Calculated properties

1. SnKP (P6$_{3}$mc), in the KSnAs lattice: PET-OMAD-S+D3(BJ) (machine-learned potential) softest optical mode frequency at q = 0 (negative if unstable) 42.89 cm-1
2. ZnLa (Pm$\bar{3}$m): PBEsol mean density of states in a window of roughly ±0.2 eV centred on E$_{F}$ 1.000 states/eV per atom, mean magnitude of the group velocity on the Fermi surface 4.421 10⁵ m/s, isotropic shear modulus μ (Hill approximation) 27.27 GPa, isotropic Young's modulus in the Voigt–Reuss–Hill (VRH) scheme 69.89 GPa, C$_{11}$ 73.98 GPa, C$_{12}$ 42.97 GPa
3. rutile GeO$_{2}$ (P4$_{2}$/mnm), biaxially strained by -1.2% in the (001) plane: CHGNet 0.3.0 (machine-learned potential) volume per atom 9.6 Å³ per atom; vs expt.: unstrained GeO2 (P42/mnm): volume = 9.22 Å³/atom (diffraction)
4. Bi$_{2}$Pb$_{2}$Ca (P$\bar{3}$m1): PET-OMAD-S (machine-learned potential) C$_{44}$ 9.48 GPa, Poisson's ratio (Voigt–Reuss–Hill average) 0.424
5. SnCaF$_{6}$ (Fm$\bar{3}$m): HSE06@PBE theoretical bandgap 8.04 eV
6. SnPdMgAg (F$\bar{4}$3m), in the LiMgPdSn lattice: PBEsol ⟨d$_{NN}$⟩ 2.783 Å, average of the 8 shortest interatomic distances from the Ag site 2.783 Å
7. Be$_{2}$SeS (P$\bar{4}$m2): PBEsol bulk modulus 87 GPa
8. InAlN$_{2}$ (Cm): PBEsol mean In–neighbor distance (4 nearest neighbors) 2.132 Å, mean Al–neighbor distance (4 nearest neighbors) 1.932 Å
9. KNaF2 (P4/mmm): PBEsol density 2.589 g cm⁻³, ⟨d$_{NN}$⟩ 2.520 Å, mean Na–neighbor distance (6 nearest neighbors) 2.522 Å, mean K–neighbor distance (6 nearest neighbors) 2.522 Å
10. InGaN2 (R-3m), on the lattice of ScGaN2: r2SCAN electron effective mass 0.27 mₑ
11. CdCl$_{2}$ (R$\bar{3}$m), at 1.5 gigapascals: PBE+D3(BJ) (remark: without LO-TO splitting) top zone-centre optical mode 237 cm-1
12. Pt2Si (I4/mmm): r2SCAN enthalpy of formation -0.77 eV atom⁻¹; vs expt.: formation enthalpy = -213 kJ/mol (298 K)